[PBEsol] Ga3Al2AsNP3 (C222_1): mean atomic volume = 18 A^3/atom
[PBEsol] InGa6P7 (I-4m2), +2% biaxial strain in the (110) plane: mean atomic volume = 21 A^3/atom
[PBEsol] NbMn3Ga2C2 (P3m1), spins ferromagnetic: mean atomic volume = 12 A^3/atom
[r2SCAN] SrAg2S2 (I4_1/amd), -0.75% uniaxial strain along [100]: mean atomic volume = 24 A^3/atom
[HSE06] R-phase NiTi (P-3), -2% biaxial strain in the (0001) plane: mean atomic volume = 13 A^3/atom; vs expt.: unstrained NiTi (P-3): volume 13.66 Å³/atom (diffraction)
[MACE-MPA-0+D3(BJ) (machine-learned potential)] CsAuSe2 (P4/mbm), at 1 GPa: mean atomic volume = 31 A^3/atom
[PET-OMat-S (machine-learned potential)] HfWO5 (Pm), +1% biaxial strain in the (001) plane: mean atomic volume = 13 A^3/atom
[PET-MAD-S 1.6 (machine-learned potential)] Y5Cu4Ga (P4/mmm), +1.2% uniaxial strain along [001]: mean atomic volume = 21 A^3/atom
[TM] Ba2Ir4In3Ga (P-4m2): mean atomic volume = 22 A^3/atom
[PET-OMAD-S (machine-learned potential)] Ca2Pd6Ga (C2/m): mean atomic volume = 18 A^3/atom
[r2SCAN] ScBN2 (P3m1): mean atomic volume = 10 A^3/atom
[PET-MAD-S 1.6+D3(BJ) (machine-learned potential)] CH8AsN3O4 (P2_1/c), at 4 GPa: mean atomic volume = 8 A^3/atom; vs expt.: CH8AsN3O4 (P21/c) at ambient pressure: volume 9.58 Å³/atom (295 K, diffraction)
[PBEsol] Pb6CdSTe6 (R3m), -1% biaxial strain in the (0001) plane: mean atomic volume = 31 A^3/atom
[CHGNet 0.3.0 (machine-learned potential)] Cu2HgGeSeTe3 (Cm), +1.2% biaxial strain in the (001) plane: mean atomic volume = 28 A^3/atom
[r2SCAN] Lu4ZrAg5 (P4/mmm): mean atomic volume = 22 A^3/atom
[LAK] TaNbNi (P4/nmm): mean atomic volume = 16 A^3/atom
[mBEEF] Co2TaAl (P4/mmm): mean atomic volume = 12 A^3/atom
[r2SCAN] rhombohedral LaCuO3, +1% biaxial strain in the (0001) plane: mean atomic volume = 12 A^3/atom; vs expt.: unstrained LaCuO3 (R-3c): volume 11.54 Å³/atom (diffraction)
[HISS] Hg3Be2Se4Te (R3m): mean atomic volume = 25 A^3/atom
[rVV10] C13H12N2O2 (P-1), +0.8% biaxial strain in the (001) plane: mean atomic volume = 9 A^3/atom; vs expt.: unstrained C13H12N2O2 (P-1): volume 10.06 Å³/atom (298 K, diffraction)
[PBEsol] In3Ga2AsSb4 (R3m), +0.5% biaxial strain in the (0001) plane: mean atomic volume = 31 A^3/atom
[PET-MAD-S 1.6 (machine-learned potential)] Sc7Ge2Te2 (Imm2), -0.75% uniaxial strain along [001]: mean atomic volume = 22 A^3/atom
[HSE06] CuBSSe (Cc), at 4 GPa: mean atomic volume = 15 A^3/atom
[r2SCAN] NiPdCu4Zn6 (I4/mmm): mean atomic volume = 13 A^3/atom
[PBEsol] HgMg2S2Te (P3m1), +1% uniaxial strain along [0001]: mean atomic volume = 27 A^3/atom
[r2SCAN] Fe3CoPd2Ni6 (P4mm), +0.5% biaxial strain in the (110) plane: mean atomic volume = 12 A^3/atom
[PBEsol] BaYbFe4O7 (I-4): mean atomic volume = 13 A^3/atom
[PBEsol] CdHgS2 (Pna2_1), +0.75% biaxial strain in the (001) plane: mean atomic volume = 25 A^3/atom
[optB88-vdW] PdNiSi2 (P2_1/m), at 6 GPa: mean atomic volume = 13 A^3/atom
[HSE06+D3] C6H10Cl4N4Pt (P-1), at 3 GPa: mean atomic volume = 11 A^3/atom; vs expt.: C6H10Cl4N4Pt (P-1) at ambient pressure: volume 12.77 Å³/atom (293 K, diffraction)
[PBEsol] CaRhF6 (R-3): mean atomic volume = 15 A^3/atom
[GFN1-xTB (tight binding)] Ti4O5 (I4/m), +1% biaxial strain in the (001) plane: mean atomic volume = 10 A^3/atom